With r2SCAN+D4, we obtain for AlB3N4 (P-6m2, no. 187) (at p = 1 GPa) a volume of 10.4 Å^3/atom. With DFT (PBE), we obtain for a sheet of MoTe2 (-1% biaxial strain in its plane) a computed minimum direct energy gap of 1.138 eV. Calculations on TaZr2P3 (I4/mmm) with WC (remark: doubtful: it includes the strain energy of another functional's geometry) yield an enthalpy of formation of -1.13 eV per atom. Calculations on Ge5Si3 (Cm, no. 8) (biaxial ε∥ = -4.5%, (001) plane) with GFN1-xTB (tight binding) yield a computed bandgap of 0.00 eV. With DFT (LDA), we obtain for Cu2InGaSe4 (I-4, no. 82) (biaxial ε∥ = +1%, (001) plane) a volume of 22.8 Å^3/atom. Calculations on potassium arsenite (Pbcm, no. 57) (biaxial ε∥ = +1%, (100) plane) with PBE0@PBE yield a computed bandgap of 5.83 eV. With DFT (PBE), we obtain for Ge2TeSe (R3m, no. 160) (biaxial ε∥ = -1%, (0001) plane) a volume of 25.6 Å^3/atom. With DFT (PBE), we obtain for NbSiC2 (P3m1) (+1.6% biaxial strain in the (0001) plane, other dimensions held) a mean density of states in a window of roughly ±0.4 eV centred on EF of 0.359 states/eV per atom, a strain energy per atom of 8.367 meV atom⁻¹ and a mean in-plane stress σ∥ (positive = tensile) of 6.722 GPa. In experiments on InP (F-43m), the formation enthalpy is -88.7 kJ/mol (298 K). Calculations on wurtzite indium phosphide (P63mc, no. 186) with MACE-MPA-0 (machine-learned potential) yield an enthalpy of formation of -0.23 eV per atom. Calculations on GaInAl2N4 (P4/mmm, no. 123) (at p = 8 GPa) with revPBE yield a conduction-band effective mass of 0.28 m₀. Calculations on a freestanding sheet of germanium selenide (in the GeS lattice) with rVV10 (remark: doubtful: it relaxed to a cell whose proportions differ from the given one's by over 8%) yield an E_vac − E_CBM of 3.73 eV. Calculations on Fe3NiC4 (Cm, no. 8) with DFT (PBE) yield an enthalpy of formation of 0.52 eV per atom. With DFT (LDA), we obtain for Mn3HgSTe3 (P3m1, no. 156) (in the Mg3HgSTe3 lattice) a magnetic moment of 1.85 μ_B/atom. Calculations on Zr3CN2 (P-3m1) with PW91 yield a mean density of states in a window of roughly ±0.4 eV centred on EF of 0.275 states/eV per atom. Calculations on SnPtS4 (P3m1, no. 156) with DFT (PBE) yield a harmonic average of the effective mass of holes over crystal directions of 1.087 m₀. Calculations on Sr2TiNbO6 (P4/mmm, no. 123) (biaxial ε∥ = +3%, (001) plane) with DFT (PBEsol) yield a lowest zone-centre optic mode frequency (negative when imaginary) of 58.53 cm⁻¹. Calculations on Ca2ZnO2Cl2 (I4/mmm, no. 139) (at p = 15 GPa) with PBEsol+D3 yield a conduction-band effective mass of 0.61 m₀. With DFT (r2SCAN), we obtain for HfWO5 (Pmma, no. 51) (at p = 10 GPa) a volume of 12.0 Å^3/atom. With DFT (PBEsol), we obtain for SnSiO4 (Cmmm, no. 65) (remark: without LO-TO splitting) a maximum zone-center phonon frequency (no LO-TO splitting) of 826 cm⁻¹. Calculations on FeCo6Pt (P4/mmm, no. 123) (biaxial ε∥ = -1.5%, (110) plane) with EAM (force field) yield a strain energy per atom of 4.085 meV atom⁻¹ and a mean in-plane stress σ∥ (positive = tensile) of -3.797 GPa. Measurements on PdSi (Pnma) find a band gap of 0 eV (B31, a metal, no gap). Calculations on MnP-type PdSi (Pnma) with revTPSS yield a computed bandgap of 0.00 eV. With r2SCAN+rVV10, we obtain for VSnSSe3 (P3m1, no. 156) a magnetic moment of 0.18 μ_B/atom. Calculations on ScInGaAlO6 (R3, no. 146) ((0001) in-plane biaxial strain of +3%, no out-of-plane cell relaxation) with DFT (PBE) yield a mean in-plane stress σ∥ (positive = tensile) of 12.29 GPa. Experimentally, TiSe2 (P-3m1) has a volume of 21.80 Å³/atom (diffraction). With DFT (LDA), we obtain for 1T-titanium diselenide a volume of 19.8 Å^3/atom. Calculations on Mg5S4Se (R3m) with PET-MAD-S 1.6 (machine-learned potential) yield a lowest zone-centre optic mode frequency (negative when imaginary) of 45.67 cm⁻¹. Calculations on Cs3Ni2F9 (P63/mmc, no. 194) with PBE+U yield a largest atomic spin magnetic moment of 2.290 μB. With DFT (PBEsol), we obtain for Mo2CoNiSi2 (R-3m, no. 166) (biaxial ε∥ = -1%, (0001) plane) a mean density of states in a window of roughly ±0.2 eV centred on EF of 0.697 states/eV per atom, a strain energy per atom of 2.399 meV atom⁻¹ and a mean in-plane stress σ∥ (positive = tensile) of -2.347 GPa. Experiment gives GaAs (P63mc) a highest zone-centre phonon of 267 cm⁻¹ (nanostructure, Raman scattering at room temperature). With Tersoff (force field), we obtain for WZ gallium arsenide ((0001) in-plane biaxial strain of +3%, no out-of-plane cell relaxation) (remark: without LO-TO splitting) a maximum zone-center phonon frequency (no LO-TO splitting) of 325 cm⁻¹. With PBE+D3(BJ), we obtain for AlPN2 (P3m1, no. 156) a volume of 12.8 Å^3/atom. With DFT (PBE), we obtain for ScGaO3 (R-3) (on the lattice of InGaO3) a conduction-band effective mass of 0.51 m₀. Calculations on WMoP2As2 (Cm) (+1% biaxial strain in the (100) plane) with DFT (r2SCAN) yield a mean density of states in a window of roughly ±0.2 eV centred on EF of 0.174 states/eV per atom, a strain energy per atom of 3.334 meV atom⁻¹ and a mean in-plane stress σ∥ (positive = tensile) of 3.416 GPa. Calculations on ZrMoS4 (P-6m2, no. 187) with DFT (LDA) yield an enthalpy of formation of -1.22 eV per atom.